First-principles data

- rhombohedral AsFeNaO4 (#148): DFT (r2SCAN) maximum spin magnetic moment on a single atom 3.660 μB
- Mn3Co4CdO12 (Im-3): PBE+U maximum spin magnetic moment on a single atom 3.940 μB
- tetragonal Ga2MnS4 (#82), spins alternating (001) planes: DFT (PBE) maximum spin magnetic moment on a single atom 4.251 μB
- CuTiF6 (P-1), on the lattice of CuSnF6: DFT (r2SCAN) maximum spin magnetic moment on a single atom 0.806 μB
- monoclinic BCoMnO4 (#14): PBE+U maximum spin magnetic moment on a single atom 3.930 μB
- cubic C6Fe21Re2 (#225): DFT (PBE) maximum spin magnetic moment on a single atom 2.670 μB
- monoclinic CuF4Na2 (#14), +3% uniaxial strain along [010], other dimensions held: DFT (PBE) maximum spin magnetic moment on a single atom 0.709 μB, strain-induced change in total energy 1.476 meV atom⁻¹, stress along the uniaxial loading direction (positive for tension) 1.762 GPa
- cubic Co2Nb3Si (#227): DFT (PBE) maximum spin magnetic moment on a single atom 0.030 μB
- CrTaO4 (Pmn21), spins alternating (001) planes: vdW-DF-C09 maximum spin magnetic moment on a single atom 2.475 μB
- rhombohedral Bi2FeO6Sc (#146), +3% biaxial strain in the (0001) plane: PBE0 maximum spin magnetic moment on a single atom 4.198 μB
- La4NiMn2O10 (I4/mmm): DFT (r2SCAN) maximum spin magnetic moment on a single atom 3.810 μB
- rhombohedral Cr2Te3 (#148): hybrid DFT (HSE06) maximum spin magnetic moment on a single atom 3.290 μB [observed: Cr2Te3 (P-31c): ordered moment = 2.78 μB (for Cr, the largest of three Cr sites, by neutron scattering, on a single crystal)]
- trigonal Ag6Cr2F18Ti (#164): PBE+U maximum spin magnetic moment on a single atom 2.870 μB
- monoclinic FeLiO8S2 (#12): SCAN maximum spin magnetic moment on a single atom 4.185 μB [observed: FeLiO8S2 (P21/c): ordered moment = 4.33 μB (for Fe, 1.85 K, neutron powder diffraction)]
- orthorhombic FeNbO4 (#65): DFT (PBEsol) (remark: not the ground state) maximum spin magnetic moment on a single atom 3.727 μB
- monoclinic Gd2NiO6Pt (#14): PBE+U maximum spin magnetic moment on a single atom 6.840 μB
- Ba3Mn2O8 (R-3m): r2SCAN+rVV10 maximum spin magnetic moment on a single atom 1.674 μB
- Br2Co, two-dimensional crystal, +1.6% uniaxial strain along a shortest lattice vector: revPBE maximum spin magnetic moment on a single atom 2.486 μB, strain-induced change in total energy -0.629 meV atom⁻¹, uniaxial stress (tension positive) 0.422 N/m
- orthorhombic Cr2F3O3V (#31): DFT (r2SCAN) maximum spin magnetic moment on a single atom 2.960 μB
- Mg2CoNb2O8 (C2/c): PBE+U maximum spin magnetic moment on a single atom 2.740 μB
- cubic Hg3Mn4Pd (#229): DFT (LDA) maximum spin magnetic moment on a single atom 3.330 μB
- LiCoF4 (P21/c), +2% uniaxial strain along [100], other dimensions held: DFT (PBE) (remark: not the ground state) maximum spin magnetic moment on a single atom 3.115 μB, strain-induced change in total energy 0.518 meV atom⁻¹, stress along the uniaxial loading direction (positive for tension) 1.540 GPa [observed: LiCoF4 (P21/c): ordered moment = 3.62 μB (for Co, at 2 K, by neutron diffraction, on a powder)]
- orthorhombic CCaFeO4 (#66): DFT (r2SCAN) maximum spin magnetic moment on a single atom 3.550 μB
- hexagonal CrO9Rb2Sn3 (#194): DFT (r2SCAN) maximum spin magnetic moment on a single atom 2.120 μB
- hexagonal GdHgPb (#194): DFT (r2SCAN) maximum spin magnetic moment on a single atom 6.919 μB
- trigonal ordered MgMnSe0.5Te1.5 (#156): WC (remark: not the ground state) maximum spin magnetic moment on a single atom 4.545 μB
- rhombohedral Bi3Mn2O14Y3 (#166): PBE+U maximum spin magnetic moment on a single atom 4.650 μB
- rhombohedral Br3Cl3K2Re (#160): HSE06@PBE maximum spin magnetic moment on a single atom 2.204 μB
- cubic Ga4Mn (#229): RPBE maximum spin magnetic moment on a single atom 1.249 μB [observed: ordered moment = 0.8 μB (cubic PtHg4 type, for Mn, 1.5 K, neutron powder diffraction)]
- hexagonal Ni12P7Zr2 (#174): DFT (PBE) maximum spin magnetic moment on a single atom 0.000 μB
- monoclinic AgLiO6V2 (#15): DFT (r2SCAN) maximum spin magnetic moment on a single atom 0.000 μB
- monoclinic ordered K0.5Na0.5CrSe2 (#12), spins alternating (100) planes: HSEsol maximum spin magnetic moment on a single atom 3.165 μB